When ordered CuSe0.5Te0.5 in P-6m2 (ε_[0001] = +1.6%, uniaxial) is calculated with GGA-PBE, the calculated VBM–CBM gap is 0.0 eV. We ran GGA-PBEsol on BaSrV2O6 in P-6m2 (in the unit cell of BaSrMn2O6) and found that its average nearest-neighbor distance is 2.097 Å and its mean bond length between the V site and its 6 nearest neighbours is 1.928 Å. When V2WNb2C5 in R-3m (+2% biaxial strain in the (0001) plane) is calculated with PET-OMAD-S (machine-learned potential), the mean atomic volume is 10 A^3/atom. When Cr12B3As2P4 in Pm is calculated with GGA-PBE, the magnetization M is 0.4 μ_B/atom. When wurtzite CdS (ε_[11-20] = +2%, uniaxial) is calculated with PBE+D3(BJ), the mean atomic volume is 25 A^3/atom. Experiment gives unstrained CdS (P63mc) a volume of 25.12 Å³/atom (diffraction). We ran GGA-PBE on ordered Si0.25Ge0.75O2 in C2 and found that its calculated VBM–CBM gap is 3.8 eV. We ran r²SCAN on xenotime YPO4 (remark: doubtful: it includes the strain energy of another functional's geometry) and found that its heat of formation is -3.4 eV per atom. When Mn2Ni4HgSi in R-3m is calculated with optB88-vdW, the DOS within ~0.2 eV of EF is 0.626 states/eV per atom, the degree of spin polarisation around EF is -15.59 % and the highest spin moment of any atom is 3.274 μ_B.